DFT results

CrFeAl2Ge2 in P-4m2, No. 115, (100) biaxial strain, ε = +1% by PET-OMat-S (machine-learned potential) → total energy per atom referenced to zero strain 2.272 meV atom⁻¹, ⟨σ_∥⟩ (tension positive) 2.336 GPa
TiSnS3Se, sheet, biaxially strained in plane by +3% by PBEsol+SOC → work function φ 6.02 eV
β-zirconium by PBEsol → mean atomic volume 21.7 Å3/atom [measured: volume = 23.72 Å³/atom (diffraction)]
Pb2ScTaS6 in C2/m, No. 12 by PBE → computed smallest valence-to-conduction band gap at the same k-point 0.734 eV
WNi in P4/mmm, No. 123, (001) biaxial strain, ε = -0.8% by r2SCAN (remark: without LO-TO splitting) → maximum zone-center phonon frequency (no LO-TO splitting) 231 1/cm
HfVS4 in I-4m2, No. 119, 5 GPa by PBEsol → electronic DOS in a window of about ±0.2 eV centered on the Fermi energy 0.485 states/eV per atom, spin polarisation of the electronic states near the Fermi level 16.14 %, maximum local spin moment 0.332 Bohr magnetons
A15 vanadium-gallium, ferromagnetic (111) planes stacked antiferromagnetically by PBE → mean atomic volume 13.8 Å3/atom
TiSiC2 in R3m, No. 160 by r2SCAN0 → computed smallest valence-to-conduction band gap at the same k-point 3.112 eV
alpha-quartz silica by GW (G0W0@PBE) → computed smallest valence-to-conduction band gap at the same k-point 9.347 eV [measured: SiO2 (P42/mnm): optical gap = 8.75 eV (single crystal, 290 K, optical absorption threshold)]
MnCo2 in P-3m1, No. 164, 5 GPa by r2SCAN → electronic DOS in a window of about ±0.2 eV centered on the Fermi energy 1.455 states/eV per atom, mean magnitude of the group velocity on the Fermi surface 3.041 10⁵ m/s
phosphorus pentafluoride in P63/mmc, No. 194, shear strain of +4.5% between the [1-100] and [0001] directions by PBEsol+D3(BJ) (remark: doubtful) → directionally averaged hole effective mass (harmonic mean) 7.493 m0
barium iron tantalate in P4/mmm, No. 123, (001) biaxial strain, ε = -1.5% by PBE (remark: not the ground state) → magnetic moment per atom 0.41 μ_B/atom